cubic KNiH3 (space group Pm-3m, No. 221) by r2SCAN → volume 10 Å³ per atom
Cu3Se2 (space group P-421m) by PBE → volume 18 Å³ per atom [expt.: volume 17.54 Å³/atom (diffraction)]
FrBeHBr2 (space group P212121) by HSE06+D3 → volume 27 Å³ per atom
tetragonal CaSc2ZnN (space group P4/mmm, No. 123) by r2SCAN → volume 19 Å³ per atom